Compound & Space group & System & experimental value & Method & Remark & Result \\
\hline
W3MoN4 & Pmm2 & +1.6% biaxial strain in the (100) plane, other dimensions held & - & DFT (PBE) & - & calculated VBM–CBM gap 0.00 eV \\
monoclinic TaPtS$_4$ & P2/m & lattice fixed to that of TaPtSe$_4$ & - & optB86b-vdW & - & N(E) within ~0.2 eV of E$_F$ 0.545 states/eV per atom \\
MnNBr & P-6m2 & at 1 GPa & - & DFT (LDA) & not the ground state; doubtful: so small a gap may close between the k-points & calculated VBM–CBM gap 0.04 eV \\
trigonal In$_4$GeTe$_7$ & P$\bar{3}$m1 & - & - & r2SCAN+rVV10 & - & calculated VBM–CBM gap 0.00 eV \\
Cs2Pb2Cl3IBr2 & Pmm2 & -1% biaxial strain in the (001) plane & - & DFT (PBEsol) & - & harmonic mean of the directional hole effective masses 0.211 m0; strain energy 1.141 meV/atom; mean in-plane stress σ$_∥$ (positive = tensile) -0.469 GPa \\
GeSe & - & sheet, +0.75% biaxial strain in its plane & - & DFT (LDA) & - & lowest optical-branch frequency at the BZ center (negative for an imaginary mode) 23.99 1/cm \\
monoclinic germanium(IV) oxide & Cc & - & GeO2 (amorphous, vitreous): density 3.637 g/cm³ (298 K) & DFT (PBE) & - & mass density 3.426 g/cm³; average distance from each atom to its closest neighbor 1.760 Å; unit-cell edge length a 5.197 Å; length of lattice vector b 9.034 Å; lattice constant c 8.642 Å; angle β between the conventional lattice vectors a and c 91.36 degrees \\
hexagonal gadolinium sesquioxide & - & -3% uniaxial strain parallel to [1$\bar{1}$00] & - & HSE06+D3(BJ) & - & maximum spin magnetic moment on a single atom 6.839 μ_B \\
LiSrP & P-62m & - & - & GW (G0W0@PBE) & - & calculated VBM–CBM gap 2.17 eV \\
S & Pm-3m & +1.5% uniaxial strain along [111], other dimensions held & - & vdW-DF-C09 & doubtful: the k-mesh, or the interpolation on it, may be too coarse & strain energy 0.940 meV/atom; longitudinal stress in uniaxial tension (+) or compression (−) 1.420 GPa \\
orthorhombic Cd$_3$PSb & Cmme & lattice fixed to that of Cd$_3$PAs & - & RPBE & doubtful & N(E) within ~0.2 eV of E$_F$ 0.243 states/eV per atom \\
hexagonal manganese monotelluride & P6$_3$/mmc & - & a = 4.12, c = 6.69 Å (NiAs type) & DFT (PBEsol) & doubtful & lattice constant c 6.190 Å; maximum distance from Mn to its first-shell neighbors 3.095 Å \\
rock salt indium mononitride & - & - & InN (P63mc): volume 15.39 Å³/atom (diffraction) & DFT (PBE) & - & volume 13.0 Å3/atom \\
WMo3O12 & Pm & - & - & DFT (r2SCAN) & - & calculated E$_g$ (direct) 2.530 eV \\
orthorhombic KScHf$_2$O$_6$ & Amm2 & pressurized to 15 GPa & - & MACE-MPA-0 (machine-learned potential) & - & volume 12.8 Å3/atom \\
tetragonal CaNi$_2$Ge$_2$ & I4/mmm & - & - & DFT (PBEsol) & - & ρλ along the c-axis 11.29 10⁻¹⁶ Ω m² \\
Sn3Pb3C4Ge2 & P3m1 & - & - & DFT (LDA) & doubtful: it includes the strain energy of another functional's geometry & formation energy from the elements 0.98 eV per atom \\
tetragonal ordered In$_{0.5}$Ga$_{0.5}$N & P4/mmm & - & - & DFT (PBE) & - & volume 11.5 Å3/atom \\
cubic AuScZn$_2$ & Fm$\bar{3}$m & - & - & revTPSS & - & N(E) within ~0.2 eV of E$_F$ 0.295 states/eV per atom; average Fermi velocity 6.682 10⁵ m/s \\
trigonal platinum disulphide & P$\bar{3}$m1 & - & - & rVV10 & - & lowest optical-branch frequency at the BZ center (negative for an imaginary mode) 273.1 1/cm \\
tetragonal ordered Cd$_{0.2}$Zn$_{0.8}$S & I$\bar{4}$m2 & - & Cd0.2Zn0.8S (alloy, F-43m): band gap 3.25 eV (film, 190 nm, optical absorption) & AM05 & - & calculated E$_g$ (direct) 1.601 eV \\
cubic Pb$_2$HfTiO$_6$ & Fm$\bar{3}$m & biaxial ε$_∥$ = +0.75%, (001) plane & - & SevenNet-l3i5 (machine-learned potential) & - & volume 13.5 Å3/atom \\
tetragonal Ba$_3$HfNb$_2$O$_9$ & P4/mmm & - & - & SevenNet-l3i5 (machine-learned potential) & - & K$_0$ 162 GPa \\
tetragonal ScCu$_2$ & I4/mmm & pressurized to 5 GPa & - & DFT (PBEsol) & - & lowest optical-branch frequency at the BZ center (negative for an imaginary mode) 179.4 1/cm \\